{"formula": "F₅TiTl", "sg": "Pnma", "xc": "r²SCAN+rVV10", "magnetization M [Bohr magnetons per atom]": 0.00}
{"formula": "Mn2Au3Si", "sg": "P21", "xc": "DFT (r2SCAN)", "remark": "the magnetic order is undecided", "magnetization M [Bohr magnetons per atom]": 1.11}
{"formula": "CoO₆Pd₂Zr", "sg": "C2/c", "xc": "r²SCAN+U", "magnetization M [Bohr magnetons per atom]": 0.00}
{"formula": "AlGa₂InO₆", "sg": "P2₁/c", "xc": "DFT (r2SCAN)", "magnetization M [Bohr magnetons per atom]": 0.00}
{"formula": "S₂SeTi₂", "sg": "P2₁/m", "xc": "r²SCAN+rVV10", "magnetization M [Bohr magnetons per atom]": 0.00}
{"formula": "Na4AlNH4", "sg": "R3m", "xc": "r²SCAN+rVV10", "magnetization M [Bohr magnetons per atom]": 0.00}
{"formula": "BeHgSe₂", "sg": "P3₁21", "xc": "r²SCAN+rVV10", "magnetization M [Bohr magnetons per atom]": 0.00}
{"formula": "AgO₅V₂", "sg": "Pmmn", "xc": "r²SCAN+U", "magnetization M [Bohr magnetons per atom]": 0.00}
{"formula": "CrO₅Ru", "sg": "P4/n", "xc": "HSE06+D3", "magnetization M [Bohr magnetons per atom]": 0.00}
{"formula": "α-tellurium(IV) oxide", "xc": "DFT (r2SCAN)", "magnetization M [Bohr magnetons per atom]": 0.00}
{"formula": "Ba₅O₁₃Re₂Ti₂", "sg": "Cmcm", "xc": "DFT (r2SCAN)", "magnetization M [Bohr magnetons per atom]": 0.00}
{"formula": "chalcopyrite CGSe", "xc": "DFT (r2SCAN)", "magnetization M [Bohr magnetons per atom]": 0.00}
{"formula": "HgTi2Te4", "sg": "Fd-3m", "xc": "DFT (r2SCAN)", "magnetization M [Bohr magnetons per atom]": 0.28}
{"formula": "Co4Ni", "sg": "I4/m", "xc": "DFT (r2SCAN)", "magnetization M [Bohr magnetons per atom]": 1.61}
{"formula": "B₂₀Mg₃", "sg": "R3m", "xc": "DFT (r2SCAN)", "magnetization M [Bohr magnetons per atom]": 0.00}
{"formula": "BeFeSi", "sg": "P4/nmm", "xc": "DFT (r2SCAN)", "magnetization M [Bohr magnetons per atom]": 0.00}
{"formula": "As₃Ba₃Rh", "sg": "F-43m", "xc": "DFT (r2SCAN)", "remark": "the magnetic order is undecided", "magnetization M [Bohr magnetons per atom]": 0.07}
{"formula": "CoRu₂", "sg": "P-3m1", "xc": "DFT (r2SCAN)", "remark": "the magnetic order is undecided", "magnetization M [Bohr magnetons per atom]": 0.60}
{"formula": "SrTe (strontium monotelluride)", "sg": "P6₃/mmc", "xc": "DFT (r2SCAN)", "magnetization M [Bohr magnetons per atom]": 0.00}
{"formula": "O₆PtTi₂", "sg": "P-31m", "xc": "DFT (r2SCAN)", "magnetization M [Bohr magnetons per atom]": 0.00}
{"formula": "Ni₂Pt₃Th", "sg": "P6/mmm", "xc": "DFT (r2SCAN)", "magnetization M [Bohr magnetons per atom]": 0.00}
{"formula": "F₄GaH", "sg": "Cc", "xc": "r²SCAN+rVV10", "magnetization M [Bohr magnetons per atom]": 0.00}
{"formula": "AsAuSr", "sg": "P6₃/mmc", "xc": "DFT (r2SCAN)", "magnetization M [Bohr magnetons per atom]": 0.00}
{"formula": "O₆Sc₃Y", "sg": "P2₁/m", "xc": "DFT (r2SCAN)", "magnetization M [Bohr magnetons per atom]": 0.00}
{"formula": "Cu2O(SeO3)", "sg": "Cc", "xc": "r²SCAN+U+rVV10", "magnetization M [Bohr magnetons per atom]": 0.00, "lab value": "Cu2O(SeO3) (P213): net moment 0.143 μB/atom (at 2 K, by SQUID magnetometry, on a single crystal)"}
{"formula": "O₆RuSi₂", "sg": "P-31m", "xc": "DFT (r2SCAN)", "remark": "the magnetic order is undecided", "magnetization M [Bohr magnetons per atom]": 0.00}
{"formula": "PtSe₂Sr", "sg": "P2₁/c", "xc": "DFT (r2SCAN)", "magnetization M [Bohr magnetons per atom]": 0.00}
{"formula": "Ba₂Ru₂Sb₄Zn", "sg": "Cmcm", "xc": "DFT (r2SCAN)", "magnetization M [Bohr magnetons per atom]": 0.00}
{"formula": "HfZrSnO5", "sg": "R-3m", "xc": "r²SCAN+rVV10", "magnetization M [Bohr magnetons per atom]": 0.00}
{"formula": "HMn₃Rh", "sg": "Ama2", "xc": "DFT (r2SCAN)", "magnetization M [Bohr magnetons per atom]": 0.00}
{"formula": "Cs7TlMg4CoMn3(CN)24", "sg": "R3m", "xc": "DFT (r2SCAN)", "remark": "the magnetic order is undecided", "magnetization M [Bohr magnetons per atom]": 0.03}
{"formula": "Zr3MoN5", "sg": "P-4", "xc": "DFT (r2SCAN)", "magnetization M [Bohr magnetons per atom]": 0.00}